Computed values

Crystal, Space group, Case, experiment, Theory, Remark, Result
TiScN, "P6̄m2, hexagonal", -, -, r2SCAN, -, mean atomic volume 14 Å3/atom
Zn₃Cd₃S₅Se, "P3m1, trigonal", -, -, PBEsol, doubtful, static dielectric constant 10
Zn₂BaP₂, "P3̄m1, trigonal", -, -, PBEsol, -, hole eff. mass (directional harmonic avg.) 0.214 m0
TeSe3O, P1, -, -, r2SCAN50, -, theoretical lowest direct band-gap energy E_dir 4.643 eV
Zn₃HgCd₂S₆, "P3m1, trigonal", +2% biaxial strain in the (10-10) plane, -, r2SCAN, -, lowest optical phonon frequency at Γ (imaginary shown as negative) 23.93 cm-1
Zn₄SeTe₃, "R3̄m, rhombohedral", -, -, OFR2, -, density of states within about 0.2 eV of the Fermi energy 0.419 states/eV per atom
rhombohedral alite (C3S), -, -0.5% uniaxial strain along [0001], unstrained Ca3SiO5 (R3m): volume 13.10 Å³/atom (diffraction), PET-MAD-S 1.6+D3(BJ) (machine-learned potential), -, mean atomic volume 13 Å3/atom
In₂Au₂Ba, "I4/mmm, tetragonal", -, -, r2SCAN+SOC, -, density of states within about 0.2 eV of the Fermi energy 0.567 states/eV per atom